DFT results

With PBEsol, we obtain for rhombohedral GeTe (biaxial ε<sub>∥</sub> = -1.5%, (11-20) plane) a volume of 25.6 Å³/atom. Measurements on unstrained GeTe (Fm-3m) find a volume of 27.27 Å³/atom (diffraction).

Calculations on TaNb<sub>5</sub>P<sub>6</sub> (#8) with LDA yield an energy of formation of -1.10 eV/atom.

Calculations on Ge3Si11 (R3m) (+1% uniaxial strain along [0001]) with PBEsol yield a mean transverse strain of -0.170 %.

Calculations on Ge3Si3N8 (Pm) (+2.25% biaxial strain in the (001) plane, other dimensions held) with MACE-MPA-0+D3(BJ) (machine-learned potential) yield an energy relative to the unstrained cell of 17.12 meV/atom and a mean in-plane stress, positive in tension of 10.09 GPa.

Calculations on MgHgO2 (P3m1) with PBE yield an energy of formation of -1.36 eV/atom.

Calculations on LaBiS<sub>3</sub> (#156) with PBE yield a shear modulus (Hill average) of 14.42 GPa, a Young's modulus (Hill average) of 39.68 GPa, an elastic constant C11 of 75.55 GPa, an elastic constant C12 of 48.12 GPa and an elastic constant C13 of 44.60 GPa.

Calculations on Ru3Pd2Ge2Si3 (Cmmm) (at 4.5 GPa) with r²SCAN yield a longest distance from Si to its first shell of neighbours of 2.603 Å and a change in volume of -2.006 %.

With PET-MAD-S 1.6 (machine-learned potential), we obtain for alpha-Zr a volume of 23.6 Å³/atom. Measurements on Zr (P63/mmc) find a volume of 23.28 Å³/atom (diffraction).

With r²SCAN, we obtain for SrAl<sub>2</sub>ZrO<sub>6</sub> (#121) a mean electron mass of 1.24 m_e.

With PBE0@PBE, we obtain for WMoO<sub>6</sub> (#4) (biaxial ε<sub>∥</sub> = +2%, (001) plane) a theoretical band gap of 3.51 eV.

With PET-OMat-S (machine-learned potential), we obtain for Sr<sub>2</sub>VTaO<sub>6</sub> (#123) (remark: without LO-TO splitting) a top optical phonon of 792 cm-1.

Calculations on AuCu3-type ThSn<sub>3</sub> (biaxial ε<sub>∥</sub> = -3%, (001) plane) with r²SCAN (remark: without LO-TO splitting) yield a top optical phonon of 145 cm-1.